Computed values

Compound	Space group	Case	Theory	Remark	Result	experiment
Na2RhSbSe4	P2/m, No. 10	(1,1) superlattice	PET-OMat-S (machine-learned potential)	-	bulk modulus 41 GPa	-
TaPt3	P-6m2, No. 187	-	HISS	-	calculated band gap 0.00 eV	-
MgGeSbAs	I212121	1 + 1 superlattice	HSE	-	mean distance from Sb to its 4 nearest neighbours 2.703 Å	-
CrMoP2	P-6m2	4 + 4 superlattice	MACE-MPA-0 (machine-learned potential)	-	volume 13.4 Å³ per atom	-
VCrN	P-31m	2 + 2 superlattice	GGA-PBEsol	-	formation energy -0.82 eV per atom	-
Gd3GaO	Pm-3m, No. 221	-	HSE	-	calculated band gap 0.00 eV	-
AgCuAuBr4	I-4, No. 82	-	GGA-PBEsol	-	calculated band gap 0.00 eV	-
SiGeS4	I-4	1 + 1 superlattice	optB88-vdW	doubtful: it relaxed to a cell whose proportions differ from the given one's by over 8%	mean electron effective mass 0.58 electron masses	-
Ba4SbBiO	I4mm, No. 107	-	HSE	-	formation energy -1.66 eV per atom	-
ZrSnSe4	I-4, No. 82	-	GGA-PBEsol	-	bulk modulus 14 GPa	-
ordered NdCd0.5Hg0.5	P4/mmm, No. 123	(1,1) superlattice	HSE	-	calculated band gap 0.00 eV	-
SnAt2	-	freestanding sheet, double layer, interlayer rotation 180°, At–At eclipsed across the interface	MGGAC	-	ionization potential 5.56 eV	-
Sr2MnZnO2Se2	P3m1, No. 156	-	HSE	-	net magnetic moment 0.62 μB per atom	-
Pd3In	Pm-3m, No. 221	-	OFR2	-	formation energy -0.44 eV per atom	Pd3In (I4/mmm): formation enthalpy = -212.6 kJ/mol (powder, 320 K, liquid-tin solution calorimetry)
Ba2Sr2SbBiO	I4mm, No. 107	(1,1) superlattice	MACE-MPA-0 (machine-learned potential)	-	bulk modulus 32 GPa	-
ZnCdS2	P4/nmm	2 + 2 superlattice	DFT-LDA	-	density of states within about 0.4 eV of the Fermi level 0.317 states/eV per atom	-
scandium monoselenide (ScSe)	P63/mmc, No. 194	-	GGA-PBEsol	-	density of states within about 0.4 eV of the Fermi level 0.478 states/eV per atom	-
K6OS2	P-3m1, No. 164	-	r²SCAN	-	onset of strong absorption (10 per μm) 3.452 eV; reflectance at 589 nm 10.62 %; refractive index at 589 nm 1.966; extinction coefficient at 589 nm 0.000; refractive index at 193 nm 1.761; extinction coefficient at 193 nm 1.414	-
Sc2AsSb	R-3m	-	HSE	doubtful: it includes the strain energy of another functional's geometry	formation energy -1.35 eV per atom	-
ordered Sr0.5Ca0.5Pt2Sb2	P4mm, No. 99	(1,1) superlattice	r2SCAN+rVV10	-	density of states within about 0.4 eV of the Fermi level 0.451 states/eV per atom	-
PtAuAl	Cmmm, No. 65	(1,1) superlattice	r²SCAN	-	formation energy -0.59 eV per atom	-
Hg2OTe	I-42d	-	HSE	-	calculated band gap 0.00 eV	-
Ba2Cu2BiAs	P-3m1, No. 164	(2,2) superlattice	rev-vdW-DF2	-	density of states within about 0.4 eV of the Fermi level 0.264 states/eV per atom	-
LiIr2Sn2	Pmmn, No. 59	-	MACE-MPA-0 (machine-learned potential)	-	shear modulus (Hill average) 38.75 GPa; Young's modulus (Hill average) 104.1 GPa; highest zone-centre vibration of the computed cell 401.1 cm⁻¹; Poisson's ratio (Hill average) 0.343; longitudinal speed of sound in a polycrystal 3.780 km/s; transverse speed of sound in a polycrystal 1.848 km/s	-